DFT results

formula; symmetry; system; method; result; experiment
PtNiAl3; P3m1, No. 156; -; DFT (PBE); "lattice parameter a 4.147 Å; c-axis length 5.087 Å; volumetric mass density 7.337 g/cm³; avg. NN distance r_NN 2.490 Å; minimum interatomic distance 2.461 Å"; -
Sn2SiC; R3m, No. 160; -; DFT (LDA); "lattice parameter a 3.836 Å; c-axis length 19.34 Å"; -
ordered Si0.5Sn0.5; R3m, No. 160; -; DFT (PBE); "lattice parameter a 4.273 Å; c-axis length 52.91 Å"; -
ScAl2InN4; R-3m, No. 166; -; DFT (PBEsol); "lattice parameter a 3.054 Å; c-axis length 29.99 Å; volumetric mass density 5.549 g/cm³; avg. NN distance r_NN 2.124 Å; mean separation ⟨d⟩ between scandium and its 6 closest neighbors 2.200 Å; mean separation ⟨d⟩ between aluminum and its 6 closest neighbors 2.087 Å"; -
MoRe3S4Te4; R3m, No. 160; substitutional Sb on the Te site (Sb_Te) (next to 3 Re), 1-in-8 replacement; DFT (PBE); "lattice parameter a 7.254 Å; c-axis length 17.59 Å; average of the 3 shortest interatomic distances from the doping site 2.775 Å; per-atom volume change ΔV/V_0 0.508 %"; -
Pb3SnO4; Pm, No. 6; -; rev-vdW-DF2; "lattice parameter a 5.574 Å; unit-cell parameter b 4.675 Å; c-axis length 5.913 Å; volumetric mass density 8.702 g/cm³; avg. NN distance r_NN 2.217 Å; conventional-cell β 95.11 °"; -
β-gallium(III) nitride; -; -; DFT (PBE); "lattice parameter a 4.549 Å; volumetric mass density 5.907 g/cm³; avg. NN distance r_NN 1.970 Å; mean separation ⟨d⟩ between gallium and its 4 closest neighbors 1.970 Å"; a = 4.52 Å (cubic, 300 K), density 6.095 g/cm³ (zincblende)
AuCrO2; R-3m; Zn substituting for Au, 14.3% Zn; DFT (PBE); "lattice parameter a 3.013 Å; c-axis length 18.61 Å; average of the 2 shortest interatomic distances from the doping site 2.130 Å; per-atom volume change ΔV/V_0 -0.999 %"; -
In3AlP2As2; Pmm2, No. 25; substitutional N on the P site (N_P) (next to 4 In), 1-in-8 replacement; DFT (r2SCAN); "lattice parameter a 4.112 Å; unit-cell parameter b 8.250 Å; c-axis length 5.848 Å; average of the 4 shortest interatomic distances from the doping site 2.230 Å; per-atom volume change ΔV/V_0 -2.934 %"; -
In2ScAlO4; P-3m1, No. 164; -; DFT (PBE); "lattice parameter a 3.062 Å; c-axis length 13.26 Å"; -
Tl3VSe4; I-43m, No. 217; -; DFT (PBEsol); lattice parameter a 7.648 Å; -
BaZrPCl; -; freestanding sheet; DFT (PBEsol); "lattice parameter a 4.107 Å; avg. NN distance r_NN 2.745 Å; separation of the outermost nuclei along the surface normal 4.913 Å; mean separation ⟨d⟩ between zirconium and its 3 closest neighbors 2.529 Å"; -
PtF4; Fdd2; -; DFT (PBEsol); "lattice parameter a 9.297 Å; unit-cell parameter b 9.485 Å; c-axis length 5.828 Å; volumetric mass density 7.007 g/cm³; avg. NN distance r_NN 1.909 Å; minimum interatomic distance 1.869 Å"; a = 9.284, b = 9.59, c = 5.712 Å (293 K, diffraction, on the paper's own axes), density 7.08 g/cm³
Ga3P3H2; R3m, No. 160; substitutional As on the P site (As_P) (site 3 of 3), 1-in-12 replacement; PBE+D3(BJ); "lattice parameter a 3.876 Å; c-axis length 32.13 Å; average distance from the impurity site to its closest neighbour 1.521 Å; per-atom volume change ΔV/V_0 0.969 %"; -
InS; P63/mmc; -; PBE+D3(BJ); "lattice parameter a 3.876 Å; c-axis length 16.16 Å; volumetric mass density 4.639 g/cm³; avg. NN distance r_NN 2.531 Å; avg. interlayer spacing 8.081 Å"; InS (Pnnm): density 5.18 g/cm³
ordered AlP0.6As0.4; R3m, No. 160; substitutional Ge on the As site (Ge_As) (site 1 of 2), 1-in-8 replacement; DFT (PBEsol); "lattice parameter a 3.919 Å; c-axis length 48.41 Å; average of the 4 shortest interatomic distances from the doping site 2.456 Å; per-atom volume change ΔV/V_0 0.187 %"; -
ordered Ge1.5Si1.5N4; Pm, No. 6; substitutional Al on the Ge site (Al_Ge) (site 2 of 3), 1-in-6 replacement; DFT (PBEsol); "lattice parameter a 7.845 Å; unit-cell parameter b 2.990 Å; c-axis length 7.846 Å; average of the 4 shortest interatomic distances from the doping site 1.829 Å; per-atom volume change ΔV/V_0 0.332 %"; -
wulfenite (PbMoO4); I41/a; W substituting for Mo, 1 in 4; DFT (r2SCAN); "lattice parameter a 5.462 Å; c-axis length 12.06 Å; average of the 4 shortest interatomic distances from the doping site 1.787 Å; per-atom volume change ΔV/V_0 0.198 %"; -
GaAlS3; C2/m, No. 12; -; DFT (PBE); "lattice parameter a 15.53 Å; unit-cell parameter b 3.657 Å; c-axis length 7.059 Å; conventional-cell β 102.9 °"; -
D024 HfPd3; -; -; DFT (r2SCAN); "lattice parameter a 5.620 Å; c-axis length 9.228 Å"; a = 5.593, c = 9.193 Å (D0_24)
rock-salt CsF; Fm-3m; K substituting for Cs, 1 in 16; DFT (r2SCAN); "lattice parameter a 5.977 Å; average of the 6 shortest interatomic distances from the doping site 2.812 Å; per-atom volume change ΔV/V_0 -1.832 %"; -
Co5Ge2Si3; C2/m; -; DFT (PBEsol); "lattice parameter a 12.74 Å; unit-cell parameter b 3.858 Å; c-axis length 4.804 Å; volumetric mass density 7.857 g/cm³; avg. NN distance r_NN 2.347 Å; conventional-cell β 110.2 °"; -
ZrTi3Si8; Cm; Hf substituting for Ti (site 2 of 2), 1 in 6; DFT (PBEsol); "lattice parameter a 7.171 Å; unit-cell parameter b 7.199 Å; c-axis length 7.144 Å; average of the 10 shortest interatomic distances from the doping site 2.718 Å; per-atom volume change ΔV/V_0 1.824 %"; -
LiCl (lithium chloride); P63mc, No. 186; -; DFT (PBE); "lattice parameter a 3.933 Å; c-axis length 6.285 Å; volumetric mass density 1.672 g/cm³; avg. NN distance r_NN 2.390 Å; minimum interatomic distance 2.390 Å"; "LiCl (Fm-3m): density 2.07 g/cm³ (theoretical density); LiCl (P63mc): a = 3.852, c = 6.118 Å (film, 223 K, powder X-ray diffraction)"